Calculated properties

r²SCAN+rVV10 predicts that Ga$_2$PdSe$_4$ in I4/m, tetragonal has a mean atomic volume of 23.4 Å3/atom.
r²SCAN gives LiBF$_4$ in P2$_1$/m, monoclinic a mean atomic volume of 11.0 Å3/atom. In experiments on LiBF4 (P3121), the volume is 12.67 Å³/atom (200 K, diffraction).
r²SCAN gives InLiSe$_2$ in R$\bar{3}$m, rhombohedral a mean atomic volume of 21.7 Å3/atom.
r²SCAN gives CsTaOF4 in C2/m a mean atomic volume of 17.6 Å3/atom.
r²SCAN predicts that Rh$_3$Ti$_4$ in R$\bar{3}$, rhombohedral has a mean atomic volume of 14.8 Å3/atom.
r²SCAN gives Re$_2$NbTa in Fm$\bar{3}$m, cubic a mean atomic volume of 16.2 Å3/atom.
PBEsol gives Ti2CSb in P63/mmc a mean atomic volume of 14.5 Å3/atom.
r²SCAN predicts that MgBa$_3$GeN$_4$ in Pnna, orthorhombic has a mean atomic volume of 18.5 Å3/atom.
r²SCAN+rVV10 gives WOBrCl in C2/m, monoclinic a mean atomic volume of 20.1 Å3/atom.
r²SCAN+rVV10 predicts that BeIrThSi$_2$ in I4mm, tetragonal has a mean atomic volume of 16.7 Å3/atom.
optB86b-vdW predicts that Ta$_3$Cu$_2$S$_6$ in Cmcm, orthorhombic has a mean atomic volume of 17.3 Å3/atom.
r²SCAN predicts that SnCdBi$_2$O$_6$ in R3, rhombohedral has a mean atomic volume of 14.6 Å3/atom.
r²SCAN predicts that Pt$_4$CoCeSi in P4/mmm, tetragonal has a mean atomic volume of 16.2 Å3/atom.
r²SCAN+rVV10 gives trigonal K2PbSnSb2 in P3m1, #156 a mean atomic volume of 36.6 Å3/atom.
r²SCAN predicts that PdMg$_2$Ba in Cmcm, orthorhombic has a mean atomic volume of 27.4 Å3/atom.
r²SCAN+rVV10 predicts that AlBaGe in P6$_3$/mmc, hexagonal has a mean atomic volume of 28.0 Å3/atom.
r²SCAN gives Ni$_2$SbTe$_2$ in P6$_3$/mmc, hexagonal a mean atomic volume of 21.7 Å3/atom. Measurements on it find a volume of 20.63 Å³/atom (diffraction).
r²SCAN predicts that Pt2SeBr2 in I-4m2 has a mean atomic volume of 25.4 Å3/atom.
r²SCAN+rVV10 predicts that AlHgS$_2$ in Amm2, orthorhombic has a mean atomic volume of 23.9 Å3/atom.
r²SCAN+rVV10 predicts that half-Heusler SnAuSc has a mean atomic volume of 22.2 Å3/atom. In experiments on it, the volume is 22.04 Å³/atom (diffraction).
r²SCAN predicts that BiBaO$_2$I in Cmcm, orthorhombic has a mean atomic volume of 25.6 Å3/atom. When it is measured, the volume is 24.69 Å³/atom (diffraction).
r²SCAN+rVV10 gives MgK$_2$Rb$_2$P$_2$ in R$\bar{3}$m, rhombohedral a mean atomic volume of 38.2 Å3/atom.
rev-vdW-DF2 gives TiHCl in Pmmn, orthorhombic a mean atomic volume of 15.2 Å3/atom.
r²SCAN gives Pt$_3$NiFeY in P$\bar{6}$m2, hexagonal a mean atomic volume of 16.7 Å3/atom.
vdW-DF-cx gives joséite-B (Bi$_4$Te$_2$S) a mean atomic volume of 31.8 Å3/atom.
r²SCAN gives BiLa$_2$Te in R$\bar{3}$m, rhombohedral a mean atomic volume of 35.6 Å3/atom.
r²SCAN+rVV10 predicts that Na$_2$BrCl$_5$ in C2/m, monoclinic has a mean atomic volume of 26.7 Å3/atom.
r²SCAN+rVV10 gives Lu4RuTe2 in I4/mcm a mean atomic volume of 27.1 Å3/atom.
r²SCAN gives Li2Pt2Sn in P3m1 a mean atomic volume of 16.9 Å3/atom.
rev-vdW-DF2 predicts that Ca$_3$AsCl$_3$ in Pm$\bar{3}$m, cubic has a mean atomic volume of 26.6 Å3/atom.
r²SCAN gives NiCa$_6$Ge in Amm2, orthorhombic a mean atomic volume of 31.9 Å3/atom.
r²SCAN gives GaAg in R$\bar{3}$m, rhombohedral a mean atomic volume of 17.0 Å3/atom. Measurements on GaAg (Pm-3m) find a volume of 15.94 Å³/atom (diffraction).